DFT results

TiGaRuIr (R-3m), 4 + 4 superlattice; PBEsol; density of states within about 0.4 eV of the Fermi level 0.351 states/eV per atom
orthorhombic MgAsP (I2<sub>1</sub>2<sub>1</sub>2<sub>1</sub>, no. 24), (1,1) superlattice; SG4; formation energy -0.28 eV per atom
monoclinic Ti<sub>4</sub>CrWAl<sub>2</sub>Ga<sub>2</sub> (P2/m, no. 10), (2,2) superlattice; r²SCAN; formation energy -0.29 eV per atom
tetragonal Eu<sub>4</sub>Bi<sub>2</sub>O (I4/mmm, no. 139); TASK; largest spin moment on one atom 6.618 μB
monoclinic Pd<sub>3</sub>CuIn (C2/c, no. 15); HSE06; density of states within about 0.4 eV of the Fermi level 0.273 states/eV per atom
Sr2Ni2Cu2SiGe (P3m1), 1 + 1 superlattice; PET-OMat-S (machine-learned potential); volume 19.6 Å³ per atom
Y2Pt4PbGe (P-6m2), 2 + 2 superlattice; PET-OMat-S (machine-learned potential); formation energy -0.86 eV per atom
orthorhombic YbNiPtAs<sub>2</sub> (Cmme, no. 67), (1,1) superlattice; r²SCAN; mean distance from Pt to its 4 nearest neighbours 2.533 Å
tetragonal Ca<sub>2</sub>Cu<sub>2</sub>BiSb (P-4m2, no. 115), (1,1) superlattice; r²SCAN; density 6.301 g/cm³; mean distance to the nearest neighbour 2.834 Å; lattice constant a 4.645 Å; lattice constant c 6.570 Å; mean distance from Bi to its 4 nearest neighbours 2.879 Å; mean distance from Sb to its 4 nearest neighbours 2.811 Å
tetragonal Pd<sub>2</sub>Al (I4/mcm, no. 140); r²SCAN; lattice constant a 5.791 Å; lattice constant c 5.282 Å; density 8.993 g/cm³; mean distance to the nearest neighbour 2.536 Å; mean distance from Pd to its 15 nearest neighbours 2.938 Å; vs expt.: Pd2Al (Pnma): density 9.339 g/cm³ (X-ray)
trigonal PtTeS (P3m1, no. 156); HSE06+D3(BJ); calculated band gap 0.00 eV
orthorhombic Hf<sub>4</sub>In (Immm, no. 71); PET-OMat-S (machine-learned potential); volume 22.3 Å³ per atom
SnAt<sub>2</sub>, sheet, bilayer, 180° twist, At on top of Sn; r2SCAN+rVV10; lattice constant a 4.533 Å; mean distance to the nearest neighbour 3.263 Å; height between the outermost atoms 11.14 Å; spacing of the two layers' centres 7.243 Å
orthorhombic Ag<sub>2</sub>In (Cmcm, no. 63); r²SCAN; density of states within about 0.4 eV of the Fermi level 0.264 states/eV per atom
Mg2Y3Zn (P-3m1); SevenNet-l3i5 (machine-learned potential); volume 25.7 Å³ per atom
monoclinic U<sub>2</sub>CuNiP<sub>4</sub> (P2<sub>1</sub>/m, no. 11), (2,2) superlattice; PBEsol; magnetic moment 0.39 μB per atom
monoclinic HfLi<sub>2</sub>AgAuHg (Pc, no. 7), (2,2) superlattice; HISS; volume 18.0 Å³ per atom
L10 NiFe (P4/mmm); PET-OMat-S (machine-learned potential); elastic constant C44 121.6 GPa; Poisson's ratio (Hill average) 0.287; longitudinal speed of sound in a polycrystal 5.793 km/s; transverse speed of sound in a polycrystal 3.165 km/s; elastic Debye temperature 469.8 K; vs expt.: NiFe (alloy, Fm-3m): Debye temperature 419 K (from elastic constants, from low-temperature single-crystal elastic constants)
monoclinic ordered AlGaSe<sub>1.5</sub>S<sub>0.5</sub>Te (Cm, no. 8), (1,1) superlattice; MS2; calculated band gap 2.03 eV
orthorhombic BeCu<sub>2</sub>SiSe<sub>2</sub>S<sub>2</sub> (Amm2, no. 38), (1,1) superlattice; AM05 (remark: doubtful: the cells may differ in a second way, such as a distortion that only some of them made, so their differences needn't come from the stated change); calculated band gap 0.00 eV
orthorhombic Mg<sub>4</sub>ZnSiAl<sub>4</sub> (Pmmm, no. 47), (1,1) superlattice; r²SCAN; volume 18.0 Å³ per atom
trigonal Hg<sub>5</sub>ZnS<sub>2</sub>Te<sub>4</sub> (P3m1, no. 156); vdW-DF3-opt2; formation energy -0.15 eV per atom
tetragonal NaNbO<sub>3</sub> (P4mm, no. 99); r2SCAN+rVV10; median energy of the optical transitions 6.098 eV
tetragonal Ba<sub>2</sub>SnPbO<sub>6</sub> (P4/mmm, no. 123), (1,1) superlattice; r2SCAN-L; density of states within about 0.4 eV of the Fermi level 0.349 states/eV per atom
monoclinic ZrTaNbN (P2<sub>1</sub>/m, no. 11), (2,2) superlattice; PBEsol; reflectance at 589 nm 60.36 %; refractive index at 589 nm 2.676; extinction coefficient at 589 nm 3.673; refractive index at 193 nm 1.607; extinction coefficient at 193 nm 2.431
tetragonal Sc<sub>4</sub>Ru<sub>2</sub>LiCu (P4/nmm, no. 129), (2,2) superlattice; r²SCAN; density of states within about 0.4 eV of the Fermi level 0.565 states/eV per atom
trigonal Ti<sub>2</sub>C (P-3m1, no. 164); r²SCAN; density of states within about 0.4 eV of the Fermi level 0.781 states/eV per atom
Zn2SSe (I-42d); PBEsol; electron effective mass 0.13 electron masses
monoclinic InSH (Pm, no. 6); HSE06+D3; calculated band gap 2.62 eV
orthorhombic ordered Cu<sub>2</sub>Sn<sub>0.5</sub>Ge<sub>0.5</sub>STe<sub>2</sub> (Pmn2<sub>1</sub>, no. 31), (2,2) superlattice; HSE06; density of states within about 0.4 eV of the Fermi level 0.142 states/eV per atom
hexagonal MoAs (P-6m2, no. 187); r²SCAN; volume 16.2 Å³ per atom
tetragonal YGaSi<sub>2</sub> (P4/mmm, no. 123); HSE06; volume 18.2 Å³ per atom